[HSE06] cervantite (SbO2): theoretical energy gap = 3.33 eV [experiment: band gap = 3.26 eV (powder, UV-vis absorption at room temperature)]
[revPBE+D3] Cu3Au-type HfRh3: vL = 5.54 km s⁻¹, transverse speed of sound = 3.12 km s⁻¹, θD = 417 K [experiment: Debye temperature = 400 K (calorimetric, annealed 3 h at 1700 C)]
[r2SCAN] perovskite KCuF3 [I4/mcm]: spin moment at the Cu site = 0.73 μ_B [experiment: ordered moment = 0.48 μB (polytype a, for Cu)]
[vdW-DF-cx] delta-MoN [P6_3mc]: formation enthalpy = -0.63 eV atom⁻¹ [experiment: MoN (phase not stated): formation enthalpy = -17 kcal/mol]
[vdW-DF3-opt2] hydrophilite (CaCl2): cell length a = 6.144 Å, cell parameter along the b axis = 6.451 Å, unit-cell parameter c = 4.112 Å [experiment: a = 6.24, c = 4.2 Å (on the paper's own axes)]
[PBE] Sr5Nb4O15 [P-3c1]: volume per atom = 13.6 Å3/atom [experiment: volume = 13.30 Å³/atom (293 K, diffraction)]
[r2SCANh] cubic Laves phase HfCo2: spin moment at the Hf site = 0.41 μ_B, spin moment at the Co site = 1.55 μ_B
[evGW0] BeAl2O4 [Pnma], on the r2SCAN structure: theoretical minimum direct energy gap = 10.30 eV [experiment: band gap = 9.0 eV (chrysoberyl, single crystal)]
[PBE] Sr [Fm-3m]: bulk elastic modulus = 11 GPa [experiment: bulk modulus = 11.6 GPa (fcc)]
[r2SCAN+rVV10] diamond (C): static dielectric constant κ = 5.8 [experiment: static permittivity = 5.68 (diamond)]
[HSE06] KPb2Cl5 [P2_1/c] (remark: it relaxed far from the starting structure): shear modulus of a randomly oriented polycrystal = 10.1 GPa, E (polycrystalline average) = 25.3 GPa, Poisson's ratio of a randomly oriented polycrystal = 0.255, C11 = 36.1 GPa, C12 = 10.4 GPa, C13 = 15.4 GPa [experiment: shear modulus = 11.1 GPa (monoclinic, G55 component), Young's modulus = 29.9 GPa (E1, approximate)]
[r2SCAN+D3] hambergite (Be2(BO3)(OH)): theoretical energy gap = 6.63 eV